compound; symmetry; method; heat of formation [eV atom⁻¹]; experimental value
Sr3RhN3; P6_3/m; r2SCAN; -0.61; -
RbAg2MnCl6; P-1; r2SCAN+U+rVV10; -1.20; -
BiZnFeO5; P21/c; r2SCAN+U; -1.31; -
YFe3Co2; P6/mmm; r2SCAN; -0.09; -
PdIn; Cmcm; r2SCAN; -0.52; PdIn (Pm-3m): formation enthalpy = -122.8 kJ/mol (powder, 320 K, liquid-tin solution calorimetry)
Y3Pt; Pnma; r2SCAN; -0.76; -
V4WMn; P2/m; r2SCAN; -0.06; -
ordered Hf0.5Zr0.5FeIrAl; P-4m2; r2SCAN; -0.68; -
Fr3PdF7; P4/mbm; r2SCAN; -2.40; -
V5Ga4; I4/mmm; r2SCAN; -0.22; -
Sr2TiTaO6; P4/mmm; r2SCAN+U; -3.38; -
CsNa2Cu3P2; R-3m; r2SCAN; -0.40; -